Calculated properties

Al2GaN3 in Immm, [100] axis strained uniaxially by -0.8% by HSE06@PBE -> calculated energy band gap 3.97 eV; vs measured: Al2GaN3 (alloy, P63mc): band gap 4.87 eV (film, optical transmittance and reflectance)
Al2In4As5Sb in Cm by SCAN -> calculated energy band gap 0.40 eV
WTeMo2O12 in I4mm by HSE06@PBE -> calculated energy band gap 2.72 eV
PtPd7Si4 in Pmm2, on the lattice of PtNi7Si4 by GGA-PBE -> calculated energy band gap 0.00 eV
MnBr2 in C2/m, +1.6% biaxial strain in the (001) plane by r2SCAN+rVV10 -> calculated energy band gap 2.88 eV; vs measured: MnBr2 (P-3m1): band gap 5.1 eV (film, 2 layers, 1.7 K, scanning tunnelling spectroscopy)
2H-Si by HSE -> calculated energy band gap 0.99 eV; vs measured: band gap 1.2 eV (4-layer polytype, optical transmission)
InCuO in C2/c, at 5 GPa by LDA -> calculated energy band gap 0.00 eV
cubic TiSrO3 by GGA-PBE -> calculated energy band gap 1.84 eV; vs measured: band gap 3.2 eV (bulk)